scheelite DyVO4 was studied in r2SCAN, where its density-of-states mass of conduction electrons equals 3.8 mₑ, its electron effective density of states (Nc) at 300 K equals 1.9e+20 cm^-3, its spacing of the two lowest CBs equals 0.00 eV, its valence-band hole effective mass equals 3.0 mₑ, its m_dh* equals 5.8 mₑ and its effective density of states for holes at T = 300 K equals 3.5e+20 cm^-3.
Within r2SCAN, LuMnSi [Pnma, orthorhombic] is found to have a largest magnetic moment from the spin density integrated over an atomic sphere of 3.49 μB and an energy of the lowest competing magnetic order relative to the lowest altermagnetic order of -13 meV per magnetic atom. Experimentally, LuMnSi (Pnma) has an ordered moment of 2.18 μB (for Mn, at 2 K, by neutron diffraction).
CoNi12Ga3 [P4/mmm, tetragonal] was studied in r2SCAN, where its electron occupation of the 3d subshell per cobalt atom equals 7.7, its occupied Co 3d band center relative to the Fermi level equals -3.01 eV, its electron occupation of the 3d subshell per nickel atom equals 8.8, its occupied Ni 3d band center relative to the Fermi level equals -2.13 eV, its electron occupation of the 4s subshell per gallium atom equals 1.3 and its occupied Ga 4s band center relative to the Fermi level equals -7.52 eV.
Within r2SCAN+rVV10, Y8Sn3Te4Se [R-3m, rhombohedral] is found to have a NN Y–Se separation of 3.00 Å, a NN Y–Sn separation of 3.00 Å and a NN Y–Te separation of 3.13 Å.
CsNaPtCl6 [P312, trigonal] was studied in r2SCAN+rVV10 shifted to the HSE06 gap, where its photon energy at which the direct absorption coefficient reaches 1 μm⁻¹ equals 3.68 eV, its calculated blueshift of the absorption onset from the bandgap equals 0.03 eV, its photon energy at which the direct absorption coefficient reaches 10 μm⁻¹ equals 4.45 eV, its α at 589 nm (direct transitions only) equals 0.00 per μm and its photovoltaic efficiency limit of a 0.5 μm film from direct optical transitions equals 0.6 %.
Within r2SCAN+rVV10, C6H8O4 [P-1, triclinic] is found to have a shear modulus G of 7.9 GPa, an elastic modulus (E) of 20.3 GPa, a Poisson ratio (ν) of 0.28, a calculated density of 1.55 g/cm³, a K of 14.2 GPa and an elastic anisotropy index Aᵁ of 2.5.
Sc2HfRh4Zn [R-3m] was studied in r2SCAN, where its DOS(E_F) equals 0.23 per eV per atom.
Mn2VO6 [P4_2/mnm, tetragonal] was studied in r2SCAN+U, where its magnetic moment per atom equals 0.78 μ_B/atom.
NbI5Br [Cm] was studied in r2SCAN+rVV10, where its main component V_zz of the EFG tensor at Nb equals -6.67 ×10²¹ V/m², its (V_xx − V_yy)/V_zz at the Nb site equals 0.78, its magnitude of the Nb quadrupole coupling constant equals 51.6 MHz, its highest-frequency Nb NQR line equals 8.15 MHz, its main component V_zz of the EFG tensor at Br equals 22.7 ×10²¹ V/m² and its (V_xx − V_yy)/V_zz at the Br site equals 0.22.
Within r2SCAN, La3Co3Zn [Cmcm, orthorhombic] is found to have an electron occupation of the 5d subshell per lanthanum atom of 2.5, an occupied La 5d band center relative to the Fermi level of -1.85 eV, an electron occupation of the 4f subshell per lanthanum atom of 0.2, an occupied La 4f band center relative to the Fermi level of -1.36 eV, an electron occupation of the 3d subshell per cobalt atom of 7.8 and an occupied Co 3d band center relative to the Fermi level of -2.09 eV.
Within r2SCAN, Ti3Cr3Si5 [C2/m, monoclinic] is found to have a DOS(E_F) of 0.53 per eV per atom.
Y8As4PS3 [R-3m, rhombohedral] was studied in r2SCAN, where its imaginary part of the interband dielectric function at 3 eV equals 7.2 and its imaginary part of the interband dielectric function at 5 eV equals 8.0.